First-principles data

crystal; space group; case; method; remark; result; measured
InI; -; (010) surface slab, ~12 Å thick; r²SCAN; -; electron affinity χ 3.09 eV; -
SnGeSi; C2/m; (100) surface plane, 18.6-Å-thick slab passivated with hydrogen; HSEsol; -; theoretical smallest direct gap 1.167 eV; -
Cd3MgS2Se2; Cmm2; -; r²SCAN; -; "lattice constant a 8.414 angstrom; length of lattice vector b 8.431 angstrom; cell parameter along the c axis 5.951 angstrom"; -
InGaO₂; -; Cd on the In site in a sheet, 25% Cd substitution; GGA-PBEsol; doubtful; work function 4.25 eV; -
paraguanajuatite (Bi₂Se₃); -; 2D sheet, 3-layer-thick film; HSE03; -; theoretical smallest direct gap 0.679 eV; Bi2Se3 (tetradymite-type layered, R-3m): optical gap = 0.52 eV (few layers, film, 6 layers, optical absorption)
In₃GaTeSe₃; Cm; 2D sheet, 2-layer-thick film; PBE+D3(BJ); -; "nearest-neighbor distance averaged over all atoms 2.614 angstrom; height difference Δz between the highest and lowest atoms 13.72 angstrom; average layer spacing d_avg 8.317 angstrom"; -
ε-Ag3Sn; Pmmn; -; PBE+D3(BJ); -; density of states within about 0.2 eV of the Fermi energy 0.277 states/eV per atom; -
zinc-blende GaP; -; (110) surface plane, film 15.4 angstroms in thickness; WC; -; γ_surf 0.86 J m-2; surface energy = 1.5 J/m² (single crystal, (110) face, indentation bend fracture)
Sr₂MgB₂O₆; C2/m; (100) surface plane, film 7.9 angstroms in thickness; PBE0@PBE; -; theoretical smallest direct gap 5.533 eV; bulk Sr2MgB2O6 (C2/m): optical gap = 7.21 eV (single crystal, UV cut-off edge in transmission)
TiVCo₂Si₂; Pmn2₁; (100) surface plane, film 7.2 angstroms in thickness; r²SCAN; -; density of states within about 0.2 eV of the Fermi energy 1.016 states/eV per atom; -
MoSi2-type Hf2Cu; I4/mmm; (100) surface, 6.3 Å film; r²SCAN; doubtful: it includes the strain energy of another functional's geometry; γ_surf 2.24 J m-2; -
wurtzite ZnTe; -; (112̄0) surface plane, film 4.3 angstroms in thickness; GGA-PBEsol; -; electron affinity χ 2.87 eV; ZnTe (F-43m): electron affinity = 3.53 eV
Cd₂HgS₂Te; P3m1; (112̄0) surface plane, film 4.3 angstroms in thickness; GGA-PBE; -; electron affinity χ 3.55 eV; -
Al₃P₂As; P3m1; -; HSE; -; theoretical band-gap energy 2.04 eV; -
Sc3GaN4; R-3m; Hg substituting for Ga, 1 in 4; LDA; doubtful: it includes the strain energy of another functional's geometry; substitution energy 4.49 eV; -
Sb₄Se₃Te₃; Cm; -; r2SCAN+rVV10; doubtful: it includes the strain energy of another functional's geometry; ΔEf -0.17 eV/atom; -